{"compound": "trigonal CoNiW2P4", "space_group": "P-3m1", "system": "+4.5% shear deformation between [0001] and [1-100]", "method": "rMGGAC", "calculated bandgap [eV]": 0.00}
{"compound": "orthorhombic Mo3Ru3AgAl", "space_group": "Pmm2", "system": "+1.5% shear deformation between [010] and [001]", "method": "r²SCAN", "calculated bandgap [eV]": 0.00}
{"compound": "c-indium(III) oxide", "system": "biaxial ε∥ = -0.75%, (111) plane", "method": "HSE", "calculated bandgap [eV]": 2.61, "experiment": "unstrained In2O3 (cubic bixbyite, Ia-3): band gap 2.9 eV"}
{"compound": "3R-Nb2CS2", "system": "+0.8% strain applied along the [11-20] axis", "method": "PBEsol+DMFT", "calculated bandgap [eV]": 0.00, "experiment": "unstrained Nb2CS2 (MXene): band gap 0 eV (a metal, no gap)"}
{"compound": "tetragonal RbMgCuTe2", "space_group": "I-4m2", "system": "uniaxial ε_[110] = +3%, ε⊥ = 0", "method": "HSE", "calculated bandgap [eV]": 2.54}
{"compound": "orthorhombic NbFeNi", "space_group": "Pma2", "method": "SOGGA", "calculated bandgap [eV]": 0.00}
{"compound": "tetragonal Hg5SeTe4", "space_group": "I-4m2", "system": "+3.6% shear deformation between [001] and [110]", "method": "GGA-PBEsol", "calculated bandgap [eV]": 0.00}
{"compound": "YAl5As5Se", "space_group": "P1", "method": "r2SCAN+SOC", "calculated bandgap [eV]": 0.00}
{"compound": "monoclinic AsSeCl", "space_group": "P21/m", "method": "HSE06+D3(BJ)", "calculated bandgap [eV]": 1.66}
{"compound": "monoclinic KBe2F5", "space_group": "C2", "system": "+1% strain applied along the [001] axis", "method": "r2SCANh", "calculated bandgap [eV]": 9.10}
{"compound": "tetragonal AgYTe2", "space_group": "I-42d", "method": "HSE", "calculated bandgap [eV]": 2.44}
{"compound": "trigonal Ba3SSe2", "space_group": "P-3m1", "system": "biaxial ε∥ = -1%, (11-20) plane", "method": "GGA-PBEsol", "calculated bandgap [eV]": 1.77}
{"compound": "tetragonal Hg2Zn2SeTe3", "space_group": "P-4m2", "method": "GW (G0W0 from HSE06)", "calculated bandgap [eV]": 0.77}
{"compound": "tetragonal Ti4IrCo", "space_group": "P4/mmm", "system": "+3.6% shear deformation between [100] and [001]", "method": "PBEsol+DMFT", "calculated bandgap [eV]": 0.00}
{"compound": "trigonal In3Al3As2Sb4", "space_group": "P3m1", "method": "SG4", "calculated bandgap [eV]": 0.00}
{"compound": "monoclinic C4Se6", "space_group": "P21/c", "method": "SG4", "calculated bandgap [eV]": 1.10}
{"compound": "trigonal CoIr2In3", "space_group": "P-3m1", "system": "in the CoNi2In3 lattice", "method": "HSEsol", "calculated bandgap [eV]": 0.00}
{"compound": "tetragonal MgSc2Ru", "space_group": "P4/mmm", "method": "LDA", "calculated bandgap [eV]": 0.00}
{"compound": "tetragonal Pb4SnS3Se2", "space_group": "I4/mmm", "method": "r²SCAN", "calculated bandgap [eV]": 0.36}
{"compound": "Hg3Sn3S2Te4", "space_group": "P4mm", "system": "on the lattice of Pb3Sn3S2Te4", "method": "HSEsol", "calculated bandgap [eV]": 0.00}
{"compound": "tetragonal Zr2MnCu", "space_group": "P4/mmm", "system": "P4/mmm-type order, 33% pairs of dissimilar atoms", "method": "optB88-vdW", "calculated bandgap [eV]": 0.00}
{"compound": "Pt3SSe3Te2", "space_group": "Cm", "method": "HISS", "calculated bandgap [eV]": 0.00}
{"compound": "BaSiF6", "space_group": "R-3", "system": "on the lattice of SrSiF6", "method": "SCAN", "calculated bandgap [eV]": 8.45}
{"compound": "Y4C3", "space_group": "I-43d", "system": "at 3 GPa", "method": "HSE", "calculated bandgap [eV]": 1.04}